Calculated properties

At the HSE06 level, Y₃O₂ in R3̄m, No. 166 shows an average volume per atom of 18.0 A^3/atom.

At the optB86b-vdW level, MnPd in P4/mmm, No. 123 (+0.75% strain applied along the [001] axis) shows an average volume per atom of 14.3 A^3/atom. As measured, unstrained MnPd (P4/mmm) has a volume of 14.84 Å³/atom (diffraction).

According to r²SCAN, MgV5O12 in C2 has an average volume per atom of 13.3 A^3/atom.

At the GGA-PBEsol level, SnGeCSi5 in P222 (-3% uniaxial strain along [001]) shows an average volume per atom of 18.7 A^3/atom.

At the HSE06+D3(BJ) level, C₃H₅AuClN in P2₁/m, No. 11 (pressure: 0.5 GPa) shows an average volume per atom of 11.9 A^3/atom.

According to PET-MAD-S 1.6 (machine-learned potential), ZrIr₂SiGe in I4mm, No. 107 (-3% strain applied along the [001] axis) has an average volume per atom of 15.8 A^3/atom.

According to GGA-PBEsol, Fe₅Co₂Ge in I4/mmm, No. 139 has an average volume per atom of 11.3 A^3/atom.

At the GGA-PBEsol level, Rh5Pt in Cmmm shows an average volume per atom of 13.7 A^3/atom.

At the AM05 level, MgLa2CoAu in P4/mmm shows an average volume per atom of 24.8 A^3/atom.

At the PET-MAD-S 1.6 (machine-learned potential) level, PdSn in Pnma shows an average volume per atom of 19.6 A^3/atom. In experiments on PdSn (Pnma), the volume is 18.74 Å³/atom (diffraction).

According to GGA-PBEsol, BeHg₃S₄ in P4̄3m, No. 215 has an average volume per atom of 22.1 A^3/atom.

At the r²SCAN level, Ga₆IrTeSe in P6̄2m, No. 189 shows an average volume per atom of 20.1 A^3/atom.

At the GGA-PBEsol level, ordered In₁.₇₅Al₀.₂₅NP in P3m1, No. 156 shows an average volume per atom of 19.5 A^3/atom.

According to GGA-PBEsol, RhNiPd₄ in Amm2, No. 38 has an average volume per atom of 13.9 A^3/atom.

According to r²SCAN, LaAlO in P4/nmm, No. 129 ((001) in-plane biaxial strain of +2%) has an average volume per atom of 23.2 A^3/atom.

According to PET-OMat-S (machine-learned potential), Pt₂Ni₂AgRu₃ in Pmm2, No. 25 has an average volume per atom of 14.0 A^3/atom.

At the GGA-PBEsol level, hexagonal CsVCl₃ (remark: doubtful) shows an average volume per atom of 25.5 A^3/atom. In the lab, it shows a volume of 27.28 Å³/atom (diffraction).

According to SOGGA11, Mo₄NbN₄ in I4/m, No. 87 has an average volume per atom of 10.6 A^3/atom.

According to r²SCAN, beta-Zn₂V₂O₇ ((001) in-plane biaxial strain of -4.5%) has an average volume per atom of 11.6 A^3/atom. Experimentally, unstrained Zn2V2O7 (C2/m) has a volume of 12.71 Å³/atom (diffraction).

According to PET-OMat-S (machine-learned potential), Ti₂RuNi₂Si₅ in P4/mmm, No. 123 has an average volume per atom of 13.0 A^3/atom.

According to GGA-PBEsol, ordered Hf₀.₅Zr₀.₅OSe in Pmm2, No. 25 has an average volume per atom of 19.5 A^3/atom.

According to r2SCAN+rVV10, La3Se4 in R-3m has an average volume per atom of 31.5 A^3/atom. Measurements on La3Se4 (I-43d) find a volume of 26.45 Å³/atom (diffraction).

According to GGA-PBEsol, ordered Ru₂Si₀.₅Ge₀.₅ in Pmn2₁, No. 31 has an average volume per atom of 13.2 A^3/atom.

According to GGA-PBEsol, Mg₂BiSbN₄ in Pmn2₁, No. 31 has an average volume per atom of 15.1 A^3/atom.

At the r²SCAN level, α-B in R3̄m, No. 166 (+1.6% strain applied along the [112̄0] axis) shows an average volume per atom of 7.3 A^3/atom. Experimentally, unstrained B (R-3m) has a volume of 7.32 Å³/atom (diffraction).

According to r²SCAN, Sc₃Ru₂Zn₄ in C2/m, No. 12 has an average volume per atom of 16.6 A^3/atom.

According to PET-OMAD-S (machine-learned potential), YGa in Cmcm (-2% uniaxial strain along [100]) has an average volume per atom of 22.9 A^3/atom. Measurements on unstrained YGa (Cmcm) find a volume of 23.79 Å³/atom (diffraction).

According to r²SCAN, WRu6Si5 in Cmmm has an average volume per atom of 12.9 A^3/atom.

According to r²SCAN, Sc3YN2 in P63/mmc (+1.2% biaxial strain in the (0001) plane) has an average volume per atom of 17.2 A^3/atom.

At the PET-MAD-S 1.6 (machine-learned potential) level, Cu₄HF₃ in Pm3̄m, No. 221 shows an average volume per atom of 10.6 A^3/atom.

At the GGA-PBEsol level, Co₂Cu₂Ni in P1, No. 1 shows an average volume per atom of 10.8 A^3/atom.

At the GGA-PBEsol level, MnPt₄Zn₃ in Pmmm, No. 47 shows an average volume per atom of 14.1 A^3/atom.